First-principles data

## NiCoHfSi$_{3}$ (R3m), at 6 GPa
r2SCAN-L results
V/N: 14.0 Å^3/atom

## InZnIrZr (F$\bar{4}$3m)
PET-OMat-S (machine-learned potential) results
V/N: 17.7 Å^3/atom

## Ag$_{2}$FePd$_{3}$ (P4/mmm)
DFT (r2SCAN) results
V/N: 15.4 Å^3/atom

## OsYNaH$_{6}$ (F$\bar{4}$3m)
PET-MAD-S 1.6 (machine-learned potential) results
V/N: 9.7 Å^3/atom

## Pd$_{2}$B (I4/mcm)
MS-B86bl results
V/N: 11.6 Å^3/atom
experimental value: Pd2B (Pnnm): volume 12.47 Å³/atom (diffraction)

## CdPbSSe (P6$_{3}$mc)
PET-OMat-S (machine-learned potential) results
V/N: 33.1 Å^3/atom

## C$_{5}$H$_{3}$ClN$_{2}$O$_{2}$ (P1), at 4 GPa
r2SCAN+rVV10 results
V/N: 9.5 Å^3/atom
experimental value: C5H3ClN2O2 (P1) at ambient pressure: volume 11.50 Å³/atom (100 K, diffraction)

## Zn$_{3}$CdMg$_{2}$O$_{6}$ (P3m1), +0.8% biaxial strain in the (10-10) plane
DFT-PBEsol results
V/N: 10.2 Å^3/atom

## rutile-type iridium oxide
r2SCAN+D3(BJ) results
V/N: 10.5 Å^3/atom
experimental value: volume 10.68 Å³/atom (diffraction)

## ordered In$_{0.5}$Al$_{0.5}$N (P3m1)
DFT-PBEsol results
V/N: 12.9 Å^3/atom

## NiCoLiGe (F$\bar{4}$3m)
HISS results
V/N: 10.5 Å^3/atom

## ordered Cd$_{0.75}$Zn$_{0.25}$O (Pm)
DFT-PBEsol results
V/N: 14.9 Å^3/atom

## ordered AuPTe$_{0.5}$Se$_{1.5}$ (P1)
vdW-DF-cx results
V/N: 23.6 Å^3/atom

## SnAu (I4/mmm)
OFR2 results
V/N: 22.5 Å^3/atom
experimental value: SnAu (P63/mmc): volume 22.35 Å³/atom (diffraction)

## GaOsNbBe (F$\bar{4}$3m)
CAM-B3LYP results
V/N: 13.9 Å^3/atom

## NbHf$_{2}$ScO$_{8}$ (I$\bar{4}$)
r2SCAN+rVV10 results
V/N: 10.9 Å^3/atom

## LaHS$_{2}$ (P2$_{1}$/m), -2% uniaxial strain along [100]
hybrid DFT (HSE06) results
V/N: 22.3 Å^3/atom

## ScMgGe$_{2}$ (P4/mmm)
DFT-PBEsol results
V/N: 18.0 Å^3/atom

## Al$_{3}$Ti$_{6}$CN$_{2}$ (C2/m)
HSE12s results
V/N: 13.1 Å^3/atom

## GaAgAuPd (I$\bar{4}$m2)
DFT-PBEsol results
V/N: 15.6 Å^3/atom

## ordered W$_{1.5}$Mo$_{0.5}$Rh (Fmm2)
hybrid DFT (HSE06) results
V/N: 15.5 Å^3/atom

## Mg$_{2}$BaGe$_{2}$ (Fmmm)
DFT (r2SCAN) results
V/N: 24.7 Å^3/atom
experimental value: Mg2BaGe2 (I4/mmm): volume 24.71 Å³/atom (diffraction)

## ZnAg$_{2}$SiTe$_{4}$ (I$\bar{4}$2m)
DFT-PBEsol results
V/N: 29.1 Å^3/atom

## Ga$_{2}$CuLiSe$_{4}$ (I$\bar{4}$), +1.5% uniaxial strain along [110]
DFT (r2SCAN) results
V/N: 22.6 Å^3/atom